hexagonal Li$_{3}$N (P6/mmm) (+0.5% (0001) biaxial strain) was studied in PBEsol (remark: doubtful), where its electron band mass equals 0.31 m₀. tetragonal CoFeSe$_{2}$ (P$\bar{4}$m2) was studied in PBE, where its theoretical band gap equals 0.00 eV. A 2D form of SrPbPBr was studied in PBEsol+D3 (remark: without LO-TO splitting), where its highest Γ-point phonon frequency equals 283 cm^-1. Within SevenNet-0+D3(BJ) (machine-learned potential), monoclinic Ga$_{3}$Al$_{3}$N$_{2}$P$_{4}$ (Cm) (-0.8% (010) biaxial strain) is found to have an energy difference ΔE with respect to the unstrained lattice of 0.938 meV atom⁻¹ and a ⟨σ$_{∥}$⟩ (tension positive) of -1.078 GPa. orthorhombic W$_{3}$Mo$_{4}$ (Fmmm) (under biaxial strain of +1.6% in the (001) plane, other dimensions fixed) was studied in EAM (force field), where its energy difference ΔE with respect to the unstrained lattice equals 15.82 meV atom⁻¹ and its ⟨σ$_{∥}$⟩ (tension positive) equals 9.643 GPa. tetragonal Sr$_{2}$ZrPbO$_{6}$ (P4/mmm) was studied in PBE, where its atomic volume equals 15.1 Å³/atom. Within PBE, monoclinic Mn$_{2}$SeTe (P2/m) (+1.5% axial strain in the [001] direction) is found to have an atomic volume of 22.1 Å³/atom. monoclinic RuCoB$_{2}$ (P2$_{1}$/m) was studied in MACE-MPA-0 (machine-learned potential), where its atomic volume equals 8.9 Å³/atom. NaPb3 (Pm-3m) was studied in PBEsol, where its atomic volume equals 28.5 Å³/atom. When it is measured, the volume is 29.13 Å³/atom (diffraction). rhombohedral B$_{2}$NP (R3m) was studied in GFN1-xTB (tight binding), where its theoretical band gap equals 1.30 eV. Within PBEsol, orthorhombic FeCoPdNi (Pmmm) is found to have a volumetric mass density of 9.846 g/cm³, a mean nearest-neighbour distance of 2.529 Å, a lattice constant a of 3.565 Å, a lattice constant b of 3.588 Å, a unit-cell parameter c of 3.691 Å and an average Co-site bond length (12 nearest neighbors) of 2.556 Å. B2 AuZn was studied in rSCAN (remark: doubtful), where its avg. Fermi velocity v$_{F}$ equals 16.77 10⁵ m/s. Within PBEsol, hexagonal V$_{4}$ZnPbC$_{2}$ (P$\bar{6}$m2) (constrained to the Ti$_{4}$ZnPbC$_{2}$ lattice) is found to have an average DOS within approximately ±0.2 eV of the Fermi level of 0.837 states/eV per atom. tetragonal Ni$_{2}$CuAl$_{3}$ (P4mm) (+0.8% axial strain in the [001] direction) was studied in PBEsol, where its average Poisson strain equals -0.278 %. Within r2SCAN, trigonal Ag$_{2}$PtF$_{6}$ (P$\bar{3}$m1) is found to have a theoretical E$_{g}$^dir of 2.535 eV. monoclinic TaWS$_{4}$ (Cm) was studied in optB86b-vdW, where its average DOS within approximately ±0.2 eV of the Fermi level equals 0.417 states/eV per atom. Within r2SCAN+D3(BJ), trigonal Sn$_{4}$S$_{3}$Se$_{4}$Te (P3m1) (-1.5% axial strain in the [0001] direction) is found to have a lattice constant a of 3.796 Å, a unit-cell parameter c of 24.44 Å, a volumetric mass density of 5.523 g/cm³, a mean nearest-neighbour distance of 2.673 Å, a shortest bond length from S to its first coordination sphere of 2.610 Å and a distance from S to its farthest first-shell neighbor of 2.614 Å. I-AuBr (+1.5% (001) biaxial strain) was studied in optB88-vdW, where its electron band mass equals 0.66 m₀. rock-salt PbSe (Fm-3m) was studied in PBEsol, where its atomic volume equals 28.4 Å³/atom. When it is measured, the volume is 28.45 Å³/atom (120 K, diffraction). Within PET-OMAD-S (machine-learned potential), rutile HfO$_{2}$ (Imma input geometry) is found to have an atomic volume of 12.4 Å³/atom. As measured, HfO2 (P21/c) has a volume of 11.53 Å³/atom (diffraction). Within r2SCAN+D3(BJ), a 2D form of Sb$_{2}$SeTe$_{2}$ (remark: doubtful) is found to have an IP of 5.02 eV. Within r2SCAN, Nb2CTi (R-3m) is found to have a volumetric mass density of 6.736 g/cm³, a mean nearest-neighbour distance of 2.390 Å, a lattice constant a of 3.084 Å, a unit-cell parameter c of 22.06 Å and an average Ti-site bond length (6 nearest neighbors) of 2.991 Å. tetragonal SiO$_{2}$ (I4$_{1}$/amd) (pressure: 1.5 GPa) was studied in PET-MAD-S 1.6 (machine-learned potential), where its atomic volume equals 8.5 Å³/atom. In experiments on SiO2 (P3221) at ambient pressure, the volume is 12.56 Å³/atom (diffraction). hexagonal MoP (P6$_{3}$/mmc) was studied in PBE, where its volumetric mass density equals 7.231 g/cm³, its mean nearest-neighbour distance equals 2.465 Å, its lattice constant a equals 3.233 Å, its unit-cell parameter c equals 6.441 Å and its average P-site bond length (6 nearest neighbors) equals 2.465 Å. As measured, MoP (P-6m2) has a density of 7.5 g/cm³.